[band alignment (HSE06, as a correction to r2SCAN+rVV10)] GaMgAgTe3 in Cm, (010) facet: height of the HSE06 conduction band edge above the water reduction level at pH 7 = -0.02 eV, band-edge overpotential for oxygen evolution χ(O₂) at pH 7 (HSE06) = -0.06 eV, HSE06 limiting driving force for water splitting at pH 7 on the most stable surface = -0.06 eV
[r²SCAN] InLa2 in P-6m2, (11-20) facet: work function φ = 3.23 eV
[r2SCAN+rVV10] GeF2 in P212121: net magnetization = 0.00 μ_B/atom
[the study of adsorption in HSE06 (starting from r2SCAN's structures)] W2ThSi2C in P4/mmm, (001) facet: hybrid-DFT (HSE06) adsorption energy for *O = -1.99 eV
[r2SCAN+rVV10] InCa2 in Pnma, (100) facet (remark: perhaps lowered by a distortion): surface energy per unit area = 0.80 J/m²
[HSE] chalcopyrite silver aluminium selenide: calculated bandgap energy = 2.31 eV; vs measured: band gap 2.55 eV
[r²SCAN] Sc6Se5 in C2/m: enthalpy of formation = -1.61 eV per atom
[r²SCAN] Cd2SiS4 in I-42m, (101) surface: surface energy per unit area = 0.32 J/m²